{"compound": "fluorite-type PtSn2", "space_group": "Fm-3m, cubic", "system": "lattice parameters set to PtIn2 values", "method": "DFT (r2SCAN)", "calculated E_gap [eV]": 0.00}
{"compound": "brookite (titania)", "method": "PBEsol0", "calculated E_gap [eV]": 4.50, "experiment": "band gap 3.2 eV (brookite)"}
{"compound": "Zr3N2O3", "space_group": "Cmcm, orthorhombic", "method": "PBE0@PBE", "calculated E_gap [eV]": 5.00}
{"compound": "Ta2CoCuSn2", "space_group": "P3m1, trigonal", "method": "LAK", "calculated E_gap [eV]": 0.00}
{"compound": "BaAs2", "space_group": "P6/mmm, hexagonal", "system": "lattice parameters set to BaSi2 values", "method": "DFT (LDA)", "calculated E_gap [eV]": 0.00}
{"compound": "GaAlO3", "space_group": "Cm, monoclinic", "system": "(001)-plane biaxial strain: -2%", "method": "DFT (PBEsol)", "calculated E_gap [eV]": 3.35, "experiment": "GaAlO3 (alloy, R-3c): band gap 6.45 eV (film, XPS energy-loss onset)"}
{"compound": "TiRh", "space_group": "Pm-3m, cubic", "system": "lattice parameters set to FeRh values", "method": "SCAN", "calculated E_gap [eV]": 0.00, "experiment": "unstrained TiRh (phase not stated): band gap 0 eV (a metal, no gap)"}
{"compound": "Li2PtOsO6", "space_group": "R-3, rhombohedral", "system": "(0001)-plane biaxial strain: -2%", "method": "revTPSS", "calculated E_gap [eV]": 0.00}